Calculations on Ba₂NdCu₃O₆ (P4/mmm, no. 123) with r²SCAN yield a G-modulus of 46.1 GPa, an E-modulus of 120 GPa, a Poisson ratio of 0.31, a density ρ of 6.49 g/cm^3, a modulus of hydrostatic compression of 97.7 GPa and a universal elastic anisotropy (A_U) of 1.3. Calculations on Fe₅Sn (P3̄m1, no. 164) with r²SCAN yield a G-modulus of 55.2 GPa, an E-modulus of 147 GPa, a Poisson ratio of 0.33, a density ρ of 8.38 g/cm^3, a modulus of hydrostatic compression of 147 GPa and a universal elastic anisotropy (A_U) of 4.7. With r²SCAN, we obtain for SrAuIn₂Ge (I4mm, no. 107) a G-modulus of 25.0 GPa, an E-modulus of 65.8 GPa, a Poisson ratio of 0.32, a density ρ of 7.90 g/cm^3, a modulus of hydrostatic compression of 59.8 GPa and a universal elastic anisotropy (A_U) of 0.43. With r²SCAN, we obtain for ZnP₃ (Pmmn, no. 59) a G-modulus of 57.5 GPa, an E-modulus of 139 GPa, a Poisson ratio of 0.21, a density ρ of 3.55 g/cm^3, a modulus of hydrostatic compression of 76.7 GPa and a universal elastic anisotropy (A_U) of 0.61. Calculations on Sr₅Mg₄ (C2/m, no. 12) with r²SCAN yield a G-modulus of 6.5 GPa, an E-modulus of 17.2 GPa, a Poisson ratio of 0.33, a density ρ of 2.36 g/cm^3, a modulus of hydrostatic compression of 15.4 GPa and a universal elastic anisotropy (A_U) of 4.0. With r²SCAN+U+rVV10, we obtain for Mn₂IBr₂F (P3m1, no. 156) a G-modulus of 10.2 GPa, an E-modulus of 27.6 GPa, a Poisson ratio of 0.35, a density ρ of 4.84 g/cm^3, a modulus of hydrostatic compression of 28.8 GPa and a universal elastic anisotropy (A_U) of 1.0. Calculations on La₃Ga (Pm3̄m, no. 221) with r²SCAN yield a G-modulus of 16.8 GPa, an E-modulus of 44.4 GPa, a Poisson ratio of 0.32, a density ρ of 6.73 g/cm^3, a modulus of hydrostatic compression of 41.2 GPa and a universal elastic anisotropy (A_U) of 0.48. With r²SCAN+rVV10, we obtain for LiTi3Se6 (P-3m1) a G-modulus of 28.7 GPa, an E-modulus of 69.1 GPa, a Poisson ratio of 0.20, a density ρ of 5.04 g/cm^3, a modulus of hydrostatic compression of 36.8 GPa and a universal elastic anisotropy (A_U) of 1.4. Calculations on Ni2In-type SrH₂ with r²SCAN yield a G-modulus of 26.7 GPa, an E-modulus of 65.8 GPa, a Poisson ratio of 0.23, a density ρ of 3.58 g/cm^3, a modulus of hydrostatic compression of 38.3 GPa and a universal elastic anisotropy (A_U) of 0.65. In the lab, it shows a bulk modulus of 42.4 GPa (extrapolated to zero pressure from above about 7 GPa, at room temperature, by x-ray diffraction under compression, on a powder). In the lab, SrH2 (distorted PbCl2 type, Pnma) shows a density of 3.27 g/cm³. Calculations on In₇S₁₀ (R32, no. 155) with r²SCAN+rVV10 yield a G-modulus of 13.5 GPa, an E-modulus of 33.5 GPa, a Poisson ratio of 0.24, a density ρ of 4.18 g/cm^3, a modulus of hydrostatic compression of 20.4 GPa and a universal elastic anisotropy (A_U) of 0.38. With r²SCAN, we obtain for Mg₃PdZn₈ (R3m, no. 160) a G-modulus of 51.2 GPa, an E-modulus of 129 GPa, a Poisson ratio of 0.26, a density ρ of 6.36 g/cm^3, a modulus of hydrostatic compression of 88.7 GPa and a universal elastic anisotropy (A_U) of 0.16. With r²SCAN, we obtain for CaMg₆Ga₂ (P4/mmm, no. 123) a G-modulus of 25.9 GPa, an E-modulus of 64.7 GPa, a Poisson ratio of 0.25, a density ρ of 2.65 g/cm^3, a modulus of hydrostatic compression of 43.3 GPa and a universal elastic anisotropy (A_U) of 0.50. With r²SCAN, we obtain for W₃B₂ (P4/mbm, no. 127) a G-modulus of 195 GPa, an E-modulus of 493 GPa, a Poisson ratio of 0.27, a density ρ of 16.6 g/cm^3, a modulus of hydrostatic compression of 350 GPa and a universal elastic anisotropy (A_U) of 0.12. Calculations on Nb₃Ru (P4/mmm, no. 123) with r²SCAN yield a G-modulus of 84.2 GPa, an E-modulus of 224 GPa, a Poisson ratio of 0.33, a density ρ of 9.44 g/cm^3, a modulus of hydrostatic compression of 215 GPa and a universal elastic anisotropy (A_U) of 0.66. Calculations on MnZnSn₄ (I4/mcm, no. 140) with r²SCAN yield a G-modulus of 17.6 GPa, an E-modulus of 47.5 GPa, a Poisson ratio of 0.35, a density ρ of 7.38 g/cm^3, a modulus of hydrostatic compression of 53.2 GPa and a universal elastic anisotropy (A_U) of 1.8. With r²SCAN, we obtain for FeIr4Al5 (P4/mmm) a G-modulus of 147 GPa, an E-modulus of 367 GPa, a Poisson ratio of 0.25, a density ρ of 12.3 g/cm^3, a modulus of hydrostatic compression of 243 GPa and a universal elastic anisotropy (A_U) of 0.00. Calculations on LaFeCoC₂ (I4̄m2, no. 119) with r²SCAN yield a G-modulus of 99.2 GPa, an E-modulus of 252 GPa, a Poisson ratio of 0.27, a density ρ of 7.58 g/cm^3, a modulus of hydrostatic compression of 178 GPa and a universal elastic anisotropy (A_U) of 0.81. Calculations on LaMnRhGe₂ (I4̄m2, no. 119) with r²SCAN yield a G-modulus of 61.0 GPa, an E-modulus of 154 GPa, a Poisson ratio of 0.26, a density ρ of 7.75 g/cm^3, a modulus of hydrostatic compression of 107 GPa and a universal elastic anisotropy (A_U) of 0.12. With r²SCAN+rVV10, we obtain for C₉H₈N₂O₆ (P1̄, no. 2) a G-modulus of 8.2 GPa, an E-modulus of 21.1 GPa, a Poisson ratio of 0.29, a density ρ of 1.71 g/cm^3, a modulus of hydrostatic compression of 13.4 GPa and a universal elastic anisotropy (A_U) of 7.3. Calculations on ZnMnRuO₆ (P4₂nm, no. 102) with r²SCAN+U yield a G-modulus of 79.1 GPa, an E-modulus of 210 GPa, a Poisson ratio of 0.33, a density ρ of 5.80 g/cm^3, a modulus of hydrostatic compression of 203 GPa and a universal elastic anisotropy (A_U) of 2.9. With r²SCAN+rVV10, we obtain for BiSiSe₃ (R3̄, no. 148) a G-modulus of 14.5 GPa, an E-modulus of 37.1 GPa, a Poisson ratio of 0.28, a density ρ of 5.75 g/cm^3, a modulus of hydrostatic compression of 23.1 GPa and a universal elastic anisotropy (A_U) of 2.7. With r²SCAN, we obtain for LaMgCuGe₂ (I4̄m2, no. 119) a G-modulus of 43.2 GPa, an E-modulus of 110 GPa, a Poisson ratio of 0.27, a density ρ of 6.17 g/cm^3, a modulus of hydrostatic compression of 78.2 GPa and a universal elastic anisotropy (A_U) of 0.11. With r²SCAN, we obtain for Sr₂NiAgAs₄ (Amm2, no. 38) a G-modulus of 25.3 GPa, an E-modulus of 67.7 GPa, a Poisson ratio of 0.34, a density ρ of 6.11 g/cm^3, a modulus of hydrostatic compression of 69.5 GPa and a universal elastic anisotropy (A_U) of 0.46. With r²SCAN, we obtain for Pd₉Ag₂Au (P4/mmm, no. 123) a G-modulus of 49.7 GPa, an E-modulus of 135 GPa, a Poisson ratio of 0.36, a density ρ of 12.2 g/cm^3, a modulus of hydrostatic compression of 163 GPa and a universal elastic anisotropy (A_U) of 1.3. Calculations on Al₂BiAs (I4̄2d, no. 122) with r²SCAN+rVV10 yield a G-modulus of 34.2 GPa, an E-modulus of 86.4 GPa, a Poisson ratio of 0.26, a density ρ of 5.23 g/cm^3, a modulus of hydrostatic compression of 60.2 GPa and a universal elastic anisotropy (A_U) of 0.54. With r²SCAN, we obtain for bøgvadite (Na₂Ba₂SrAl₄F₂₀) a G-modulus of 30.0 GPa, an E-modulus of 78.3 GPa, a Poisson ratio of 0.31, a density ρ of 3.99 g/cm^3, a modulus of hydrostatic compression of 67.2 GPa and a universal elastic anisotropy (A_U) of 0.30. Experiment gives Na2Ba2SrAl4F20 (bøgvadite) a density of 3.85 g/cm³ (single crystal, specific gravity). With r²SCAN, we obtain for GaAlP₂ (P4̄m2, no. 115) a G-modulus of 54.4 GPa, an E-modulus of 136 GPa, a Poisson ratio of 0.25, a density ρ of 3.23 g/cm^3, a modulus of hydrostatic compression of 89.0 GPa and a universal elastic anisotropy (A_U) of 0.46. With r²SCAN, we obtain for Ni₃Cu₇ (C2/m, no. 12) a G-modulus of 65.2 GPa, an E-modulus of 175 GPa, a Poisson ratio of 0.34, a density ρ of 9.31 g/cm^3, a modulus of hydrostatic compression of 183 GPa and a universal elastic anisotropy (A_U) of 1.9. With r²SCAN, we obtain for Y₂HfRh₃ (P3̄m1, no. 164) a G-modulus of 32.3 GPa, an E-modulus of 89.8 GPa, a Poisson ratio of 0.39, a density ρ of 9.69 g/cm^3, a modulus of hydrostatic compression of 135 GPa and a universal elastic anisotropy (A_U) of 0.59. Calculations on Ca₃Ta₄O₁₂F₂ (R3̄m, no. 166) with r²SCAN yield a G-modulus of 97.5 GPa, an E-modulus of 239 GPa, a Poisson ratio of 0.22, a density ρ of 6.30 g/cm^3, a modulus of hydrostatic compression of 144 GPa and a universal elastic anisotropy (A_U) of 0.07. With r²SCAN+rVV10, we obtain for HoTe₂O₅Cl (P1̄, no. 2) a G-modulus of 21.8 GPa, an E-modulus of 55.1 GPa, a Poisson ratio of 0.26, a density ρ of 6.11 g/cm^3, a modulus of hydrostatic compression of 32.7 GPa and a universal elastic anisotropy (A_U) of 3.9. With r²SCAN, we obtain for Ta₃Fe (Pm3̄n, no. 223) a G-modulus of 92.3 GPa, an E-modulus of 239 GPa, a Poisson ratio of 0.29, a density ρ of 15.1 g/cm^3, a modulus of hydrostatic compression of 194 GPa and a universal elastic anisotropy (A_U) of 0.77.